Computed values

Calculations on Pb2SnHf3O9 (P-3m1) with r2SCAN yield a theoretical density of 9.507 g/cc, a mean nearest-neighbour (NN) spacing of 2.196 Å, a unit-cell parameter a of 5.842 Å, a cell parameter along the c axis of 7.166 Å and a mean distance between the hafnium site and the 6 closest atoms of 2.068 Å. Calculations on Ba2O6SnTi (Pmm2) with PBEsol (remark: doubtful) yield an orientationally averaged effective hole mass (harmonic average) of 1.113 m₀. With EAM (force field), we obtain for CoTaW2 (F-43m) (under biaxial strain of +3% in the (001) plane) (remark: not the ground state) an elastic strain energy of 22.34 meV/atom and a mean in-plane normal stress in the tension-positive convention of 7.696 GPa. Calculations on rhombohedral BaTiO3 (R3m) (-1% uniaxial strain along [0001]) with PBE yield an elastic strain energy of 0.959 meV/atom and an applied uniaxial stress (σ > 0 for tension) of -2.030 GPa. With PBE, we obtain for C2SiTaTi2 (P63mc) (under biaxial strain of +0.75% in the (0001) plane) a unit-cell parameter a of 3.116 Å, a cell parameter along the c axis of 17.73 Å, a theoretical density of 7.326 g/cc, a mean nearest-neighbour (NN) spacing of 2.239 Å, a shortest Ti nearest-neighbour distance of 2.115 Å and a maximum first-shell Ti–neighbour separation r_max of 2.207 Å. With TPSS, we obtain for niobium nitride (P63mc) a D(E) averaged from about 0.2 eV below to about 0.2 eV above E_F of 0.277 states/eV per atom and an average band velocity magnitude at E_F of 3.323 10⁵ m/s. With GLLB-SC, we obtain for Bi4SnTe7 (P-3m1) (under biaxial strain of +3.6% in the (0001) plane) a calculated min. direct gap of 0.482 eV. Calculations on Al2GaInN4 (Pm) with PBEsol yield a conduction-band effective mass of 0.20 m₀. Calculations on BaO6SrZr2 (I-42m) with PBE (remark: doubtful) yield an orientationally averaged effective hole mass (harmonic average) of 1.520 m₀. With rSCAN, we obtain for ordered ReS0.5Se1.5 (P3m1) (remark: doubtful: it includes the strain energy of another functional's geometry) an E_f of -0.17 eV/atom. With WC, we obtain for ordered Ga0.5Al0.5Bi (P3m1) (remark: without LO-TO splitting) a highest phonon wavenumber at q = 0 (without LO–TO splitting) of 288 cm-1. With r2SCAN, we obtain for ZnCd (Pm-3m) (at 1 GPa) a calculated VBM–CBM gap of 0.00 eV. Calculations on Fe2Mn (P-3m1) with PET-OMat-S (machine-learned potential) yield a lowest zone-centre optic mode frequency (negative when imaginary) of 104.7 cm-1. With PBE, we obtain for O3-type sodium chromium disulfide (under biaxial strain of -3% in the (0001) plane) an average volume per atom of 17.5 Å3/atom. When unstrained NaCrS2 (R-3m) is measured, the volume is 17.77 Å³/atom (300 K, diffraction). With PBEsol, we obtain for ZrSiC2 (R3m) (remark: doubtful: the cell is unstable against strain in DFT) a second-order elastic constant C11 of 283.1 GPa, a second-order elastic constant C12 of 93.63 GPa, a second-order elastic constant C13 of 96.92 GPa, a second-order elastic constant C33 of 362.4 GPa and a second-order elastic constant C44 of -18.27 GPa. With PBEsol, we obtain for La2NiO6Ru (P4/mmm) (remark: doubtful) a largest atomic spin magnetic moment of 0.285 μB.